r²SCAN run on Pt2NCl (space group P-4m2, No. 115) finished: volume = 15.5 Å³ per atom
PBE+D3(BJ) run on ordered AlSe0.75S0.25 (space group P3m1, No. 156), +0.5% uniaxial strain along [11-20] finished: volume = 23.8 Å³ per atom
GGA-PBEsol run on ordered Ta0.25Nb0.75Co3 (space group Pmm2, No. 25), -2.4% uniaxial strain along [010] finished: volume = 11.5 Å³ per atom
PET-OMat-S (machine-learned potential) run on Ti3Pd3GeSi2 (space group P-62m, No. 189), -1.2% biaxial strain in the (0001) plane finished: volume = 15.2 Å³ per atom
PET-OMat-S (machine-learned potential) run on SrNiSnH (space group P4/nmm, No. 129), +1.2% biaxial strain in the (100) plane finished: volume = 20.2 Å³ per atom
MACE-MPA-0 (machine-learned potential) run on Ta5W5N12 (space group P321, No. 150) finished: volume = 10.8 Å³ per atom
PET-OMAD-S+D3(BJ) (machine-learned potential) run on AgTaO3 (space group R-3c, No. 167) finished: volume = 11.7 Å³ per atom [lab value: AgTaO3 (R3c): volume 12.10 Å³/atom (diffraction)]
GFN1-xTB (tight binding) run on ordered Ga0.75Al0.25N (space group Pm, No. 6), at 15 GPa finished: volume = 11.4 Å³ per atom
PBE+D3(BJ) run on ordered AlP0.5As0.5 (space group P3m1, No. 156) finished: volume = 21.5 Å³ per atom
rSCAN run on YRe2SiC (space group Cmcm) finished: volume = 15.5 Å³ per atom
GGA-PBE run on CsLiWO4 (space group I-4) finished: volume = 21.6 Å³ per atom
GGA-PBE run on ordered Hf0.25Zr0.5Ti0.25O2 (space group Pm, No. 6), +2.4% uniaxial strain along [100] finished: volume = 20.3 Å³ per atom
vdW-DF-cx run on Au2PbSnS5 (space group P3m1, No. 156) finished: volume = 21.0 Å³ per atom
MACE-MPA-0 (machine-learned potential) run on GeTi3O8 (space group C222, No. 21) finished: volume = 11.6 Å³ per atom
PBE+U run on BaScVO4 (space group Cmcm) finished: volume = 13.9 Å³ per atom
PET-MAD-S 1.6 (machine-learned potential) run on cubic diamond (C) finished: volume = 5.6 Å³ per atom [lab value: volume 5.67 Å³/atom (323 K, diffraction)]